Simulation summary

| Compound | Space group | System | Method | Remark | Result | lab value |
|---|---|---|---|---|---|---|
| SrAgGe3 | I4mm, #107 | - | DFT (r2SCAN) | - | volume 21.9 Å³/atom | - |
| ordered GeSe0.25Te0.75 | Cm, #8 | - | GW (G0W0 from PBEsol) | - | calculated widest gap near the Fermi level 0.445 eV; calculated gap between filled and empty levels 0.445 eV | - |
| Pb6Te3SeS2 | Pmmm, #47 | - | hybrid DFT (HSE06) | - | volume 31.1 Å³/atom | - |
| HfNb3CN2 | C2, #5 | - | r2SCAN+SOC | - | density of states within about 0.4 eV of the Fermi level 0.381 states/eV per atom | - |
| 6R-tantalum disulphide | - | substitutional indium impurity at the tantalum site (In_Ta) (site 1 of 2), 1 in 8 | TM | - | density of states within about 0.4 eV of the Fermi level 0.443 states/eV per atom | - |
| Mg6RhAg | I4/mmm, #139 | - | PET-OMat-S (machine-learned potential) | - | formation energy -0.21 eV/atom | - |
| MgZr9In2 | P4/mmm, #123 | neutral interstitial nitrogen (N_i), 24-atom cell | hybrid DFT (HSE06) | - | density of states within about 0.4 eV of the Fermi level 0.688 states/eV per atom | - |
| ordered ZrCuSiAs0.5P0.5 | P4mm, #99 | neutral vacant phosphorus site (Va_P), 32-atom cell | DFT (r2SCAN) | - | density of states within about 0.4 eV of the Fermi level 0.215 states/eV per atom | - |
| Ti2Pt2Pd (100) surface | P4/mbm, #127 | 3.6 Å film | hybrid DFT (HSE06) | doubtful: it includes the strain energy of another functional's geometry | surface energy 1.91 J/m2 | - |
| MoSSe | P3m1, #156 | substitutional bismuth impurity at the selenium site (Bi_Se) (site 3 of 3), 1 in 12 | DFT (LDA) | - | calculated widest gap near the Fermi level 0.281 eV; calculated gap between filled and empty levels 0.000 eV | MoSSe (Janus 1H monolayer, P3m1): optical gap = 1.75 eV (monolayer, 77 K, photoluminescence) |
| CuI | P-3m1 | - | r2SCAN+D3(BJ) | - | volume 26.2 Å³/atom | CuI (F-43m): volume = 29.08 Å³/atom (diffraction) |
| Ca4In2O | I41/amd, #141 | substitutional magnesium impurity at the calcium site (Mg_Ca) (13-fold site), 1 in 16 | DFT (PBEsol) | - | substitution energy 0.69 eV | - |
| ordered ZnS0.4Se0.2Te0.4 (010) surface | Cm, #8 | 6.0 Å film | hybrid DFT (HSE06) | - | calculated band gap 2.92 eV | - |
| TaNb2VN4 | P3m1 | - | DFT (r2SCAN) | - | density of states within about 0.2 eV of the Fermi level 0.093 states/eV per atom; shear modulus (Hill average) 236.7 GPa; Young's modulus (Hill average) 575.6 GPa; elastic constant C11 620.7 GPa; elastic constant C12 203.9 GPa; elastic constant C13 140.3 GPa | - |
| AuAg2Sn | I-4m2 | Pd substituting for Au, 1 in 8 | DFT (r2SCAN) | - | lattice constant a 4.334 Å; lattice constant c 7.988 Å; mean distance from the doped site to its 12 nearest neighbours 2.955 Å; change in volume per atom -0.866 % | - |
| La4SbSe2S (110) surface | Imma, #74 | 9.1 Å film | hybrid DFT (HSE06) | - | calculated band gap 0.00 eV | - |
| PtTa2S6 | C2/m, #12 | - | DFT (r2SCAN) | - | density of states within about 0.4 eV of the Fermi level 0.099 states/eV per atom | - |
| FrNa2Bi | - | (010)-oriented slab, about 8 Å thick (on the ordered crystal's own axes) | TASK | - | ionization energy 2.31 eV | - |
| SrAu3Zn2 | P6/mmm, #191 | substitutional gallium impurity at the zinc site (Ga_Zn), 1 in 12 | DFT (PBEsol) | - | substitution energy -0.08 eV | - |
| 2H-cadmium diiodide | - | 2D form, 4 layers | PBE0@PBE | - | calculated band gap 3.98 eV | CdI2 (P-3m1): band gap = 3.48 eV (an indirect gap, at 77 K, by optical absorption, on a single crystal) |
| caesium uranate (100) surface | I4/mmm, #139 | 8.7 Å film | hybrid DFT (HSE06) | - | calculated band gap 3.38 eV | - |
| rutile ruthenia (100) surface | - | 8.9 Å film | DFT (r2SCAN) | - | density of states within about 0.2 eV of the Fermi level 0.505 states/eV per atom | - |
| HfNb5C4 | C2/m | (100) surface, 13.2 Å film | hybrid DFT (HSE06) | doubtful: it includes the strain energy of another functional's geometry | surface energy 2.35 J/m2 | - |
| SrIn2SnO6 (11-20) surface | R-3, #148 | 8.3 Å film | MACE-MPA-0 (machine-learned potential) | - | surface energy 0.99 J/m2 | - |